DFT results

r2SCAN predicts that CoTi₅ [Cmmm, #65] (remark: without LO-TO splitting) has a top optical phonon of 275 cm⁻¹.
PBEsol gives WAg₃O₃F₃ [R3, #146] (remark: without LO-TO splitting) a top optical phonon of 851 cm⁻¹.
r2SCAN gives Ti₅Te [Cmmm, #65] (remark: without LO-TO splitting) a top optical phonon of 276 cm⁻¹.
r2SCAN predicts that AlGaCdSSe₃ [P1, #1] (-2% (001) biaxial strain) (remark: without LO-TO splitting) has a top optical phonon of 422 cm⁻¹.
LDA gives CaLiAs [P6̄m2, #187] (remark: without LO-TO splitting) a top optical phonon of 470 cm⁻¹.
PET-MAD-S 1.6+D3(BJ) (machine-learned potential) predicts that LuHAt₂ [P6₃/mmc, #194] (pressurized to 4 GPa) (remark: without LO-TO splitting) has a top optical phonon of 986 cm⁻¹.
vdW-DF2 predicts that MgHgSn2As3P [P1] (remark: without LO-TO splitting) has a top optical phonon of 309 cm⁻¹.
PBEsol gives WS [I4₁md, #109] (remark: without LO-TO splitting) a top optical phonon of 409 cm⁻¹.
PBEsol gives Cu₂Rh [C2/m, #12] (remark: without LO-TO splitting) a top optical phonon of 263 cm⁻¹.
PBEsol predicts that TaNb2Au6Pb3 [Cmmm] (remark: without LO-TO splitting) has a top optical phonon of 195 cm⁻¹.
PET-OMat-S (machine-learned potential) gives Ga₅N₃As₂ [R3m, #160] (remark: without LO-TO splitting) a top optical phonon of 605 cm⁻¹.
PBEsol predicts that Mg₂CsKP₂ [P4mm, #99] (remark: without LO-TO splitting) has a top optical phonon of 336 cm⁻¹.
r2SCAN+rVV10 gives Ge2Bi2S2Te3 [R3m] (remark: without LO-TO splitting) a top optical phonon of 241 cm⁻¹.
PBEsol predicts that Cu₂YMg₂ [I4/mmm, #139] (remark: without LO-TO splitting) has a top optical phonon of 333 cm⁻¹.
HSE06 gives Ba2BiSbO6 [R-3] (remark: without LO-TO splitting) a top optical phonon of 701 cm⁻¹.
SevenNet-0 (machine-learned potential) gives SrGeF₆ [Fm3̄m, #225] (remark: without LO-TO splitting) a top optical phonon of 623 cm⁻¹.
r2SCAN predicts that BiCsF₄ [P4/mmm, #123] (remark: without LO-TO splitting) has a top optical phonon of 375 cm⁻¹.
LDA predicts that BiCaNa [F4̄3m, #216] (remark: without LO-TO splitting) has a top optical phonon of 170 cm⁻¹.
r2SCAN gives Fe5Ga [Cmmm] (-0.8% biaxial strain in the (001) plane) (remark: without LO-TO splitting) a top optical phonon of 306 cm⁻¹.
PBEsol predicts that Cd2HfO4 [C2/m] (+2.25% biaxial strain in the (001) plane, other dimensions held) (remark: without LO-TO splitting) has a top optical phonon of 648 cm⁻¹.
r2SCAN+D3(BJ)-ATM gives Rb2PdSSe [Imm2] (remark: without LO-TO splitting) a top optical phonon of 309 cm⁻¹.
PBEsol gives ordered In₀.₈Al₀.₂N [Imm2, #44] (uniaxial strain ε = +2.4% along [010]) (remark: without LO-TO splitting) a top optical phonon of 651 cm⁻¹.
PET-MAD-S 1.6+D3(BJ) (machine-learned potential) gives corundum-type In₂S₃ (biaxially strained by +1% in the (101̄0) plane, cell otherwise fixed) (remark: without LO-TO splitting) a top optical phonon of 341 cm⁻¹. Experiment gives unstrained In2S3 (tetragonal defect spinel, I41/amd) a highest zone-centre phonon of 367 cm⁻¹ (Raman scattering).
PBEsol predicts that Cs4H4TeSSe2 [Cm] (remark: without LO-TO splitting) has a top optical phonon of 2517 cm⁻¹.